Calculated properties

When In6Ga2Te7S (space group Amm2) is calculated with PET-OMat-S (machine-learned potential), the V/N is 31.8 Å3/atom.

When SiCO₄ (space group P2₁) is calculated with DFT-r2SCAN, the V/N is 10.6 Å3/atom.

We ran PET-MAD-S 1.6 (machine-learned potential) on GaBBi₂ (space group P3m1) and found that its bulk modulus is 49 GPa.

We ran DFT-PBE on scandium borate (space group R3̄c) (fixed AlBO₃ cell) and found that its directionally averaged hole effective mass (harmonic mean) is 1.330 m₀.

We ran DFT-PBE on Mn₃Sn (space group I4/mmm) (ε_biax = +3.6% in the (001) plane, all other strains zero) and found that its magnetic moment per atom is 0.25 Bohr magnetons per atom.

We ran DFT-PBEsol on a sheet of GeBiSbTe4 (remark: doubtful) and found that its valence band maximum below the vacuum level is 4.67 eV.

We ran DFT-HSE06 on rocksalt cesium chloride and found that its theoretical band gap is 6.31 eV. Experimentally, CsCl (CsCl type, Pm-3m) has a band gap of 8.3 eV (mostly low-temperature values).

When a two-dimensional structure of gold(I) bromide (isotropic in-plane strain of +2%) is calculated with DFT-PBEsol, the E_vac − E_CBM is 3.15 eV.

When a sheet of As2Te3 (+0.8% biaxial strain in its plane) is calculated with CHGNet 0.3.0 (machine-learned potential), the E_strained − E_unstrained is 0.125 meV/atom and the mean in-plane 2D stress (positive = tensile) is 0.066 N/m.

When CdYPd (space group P6̄2m) is calculated with SevenNet-0 (machine-learned potential), the lowest optical phonon frequency at Γ (imaginary shown as negative) is 48.67 1/cm.

We ran PBE+D3 on Se (space group P3121) (-2.25% biaxial strain in the (0001) plane) and found that its theoretical Eg^dir is 0.425 eV. Experiment gives unstrained Se (P3221) a smallest direct gap of 1.95 eV (at an unstated temperature).

We ran PBE+D3(BJ) on ordered GaTe₀.₂₅Se₀.₇₅ (space group P3m1) ([112̄0] axis strained uniaxially by -1.2%) and found that its V/N is 25.8 Å3/atom.

When In3GaAlN5 (space group R3m) is calculated with DFT (LDA), the theoretical Eg^dir is 0.439 eV.

When a two-dimensional structure of GeSb₂STe₃ (uniaxially strained in-plane by +3%, normal to a shortest lattice vector) is calculated with DFT-r2SCAN (remark: doubtful), the me* is 0.30 m₀.

We ran HSE06@PBE on a two-dimensional structure of lead(II) sulfide and found that its E_vac − E_CBM is 2.70 eV.

When CdHgZn₂S₄ (space group Cm) ((100) biaxial strain, ε = -1%) is calculated with DFT-PBE, the me* is 0.12 m₀.

We ran DFT-PBEsol on HfGe₂TiO₈ (space group C2/m) ((010) biaxial strain, ε = +2%) and found that its me* is 0.45 m₀.

When Mg₆CdZnO₈ (space group C2/m) is calculated with MACE-MPA-0 (machine-learned potential), the lowest optical phonon frequency at Γ (imaginary shown as negative) is 90.52 1/cm.

We ran DFT-r2SCAN on NaAlS₂ (space group I4₁/amd) (remark: doubtful: it includes the strain energy of another functional's geometry) and found that its formation energy is -1.25 eV per atom.

We ran DFT-PBEsol on zincblende Sn₀.₅Ge₀.₅ and found that its DOS at the Fermi level is 0.040 states/eV per atom, its GH is 30.29 GPa, its VRH-averaged elastic modulus E is 76.17 GPa and its relative energy vs. the C2/m polymorph is -53.98 meV/atom.

We ran PET-OMat-S (machine-learned potential) on Fe3Co2Ni (space group P-3m1) and found that its V/N is 11.5 Å3/atom.

When ordered Ta₀.₇₅Nb₀.₂₅N (space group C2) (under +1.12% shear between [010] and [100]) is calculated with DFT-PBEsol (remark: doubtful), the me* is 0.49 m₀.

When Bi₂Te₂S (space group R3̄m) is calculated with DFT-HSE06, the theoretical band gap is 0.44 eV. In experiments on it, the band gap is 0.22 eV (polycrystal, from the Seebeck coefficient against temperature).

When Sn2ScTaO6 (space group Fm-3m) is calculated with PET-MAD-S 1.6 (machine-learned potential), the V/N is 13.3 Å3/atom.

When MgZnO2 (space group C2/m) is calculated with HSE06@PBE, the theoretical band gap is 4.01 eV. Measurements on MgZnO2 (alloy, P63mc) find a band gap of 4.5 eV (film).

When Al2Co (space group P4/mmm) is calculated with SCAN, the electronic density of states near the Fermi level (within about 0.4 eV) is 0.409 states/eV per atom.

When cubic perovskite GeTiO₃ is calculated with GW (G₀W₀@PBE), the theoretical Eg^dir is 3.375 eV.

When Ga₂Cu (space group P3̄m1) (fixed Al₂Cu cell) is calculated with RPBE, the theoretical band gap is 0.00 eV.

We ran DFT-PBE on AgCuCd₂ (space group P4/mmm) and found that its density is 9.166 g/cm3, its mean nearest-neighbour distance is 2.830 Å, its lattice parameter a is 3.121 Å, its unit-cell edge length c is 7.368 Å and its average distance from the Cd site to its 13 nearest neighbors is 2.992 Å.

When NbMoN₂ (space group P3̄m1) is calculated with DFT-PBE, the theoretical band gap is 0.00 eV.

We ran HSE06@PBE on BaMg₂F₆ (space group P3̄m1) and found that its theoretical band gap is 7.96 eV.

When HfTi₂TaO₈ (space group Pmmm) is calculated with DFT-PBE, the V/N is 11.6 Å3/atom.